First-principles data

Ba2Cu2MnO2Se2 (space group I4/mmm) by PBEsol -> net magnetization 0.47 μ_B/atom
Co$_5$Pt$_4$Ni (space group Pmmm, #47) by LDA -> net magnetization 1.07 μ_B/atom
CoPd$_2$Cu$_4$ (space group R3m, #160), with the lattice vectors of CoPd$_2$Ni$_4$ by PBEsol -> net magnetization 0.25 μ_B/atom
VAu4 (space group C2/m), +3.6% shear strain between [010] and [100] by r2SCAN -> net magnetization 0.00 μ_B/atom; vs measured: unstrained VAu4 (I4/m): saturation moment per atom 0.2 μB (0 K, approximate value, ordered alloy)
Fe$_3$Co$_4$Ge (space group P4/mmm, #123) by LAK -> net magnetization 2.00 μ_B/atom
YFe$_2$ (space group Fd$\bar{3}$m, #227) by MS-B86bl -> net magnetization 1.26 μ_B/atom; vs measured: saturation moment per atom 0.9333 μB
CoNiCu$_6$ (space group P4/mmm, #123) by PBEsol+SOC -> net magnetization 0.18 μ_B/atom
Cr$_2$Co (space group Fd$\bar{3}$m, #227), with the lattice vectors of Cr$_2$Ru by PBEsol+SOC -> net magnetization 0.23 μ_B/atom
Mg$_2$VO$_3$ (space group Immm, #71), uniaxially strained by +1% along [010] by r2SCAN -> net magnetization 0.00 μ_B/atom
YCo$_3$Ni$_2$ (space group P6/mmm, #191), spin-parallel state by SOGGA -> net magnetization 0.77 μ_B/atom
Fe$_3$Se$_4$ (space group P6$_3$/m, #176), with the lattice vectors of Ti$_3$Se$_4$ by LDA -> net magnetization 0.71 μ_B/atom; vs measured: unstrained Fe3Se4 (C2/m): saturation moment per atom 0.1286 μB (powder, experimental value quoted from Lambert-Andron 1969)
Fe5Si7 (space group I4mm), -3% biaxial strain in the (001) plane, other dimensions held by r2SCAN-L -> net magnetization 0.18 μ_B/atom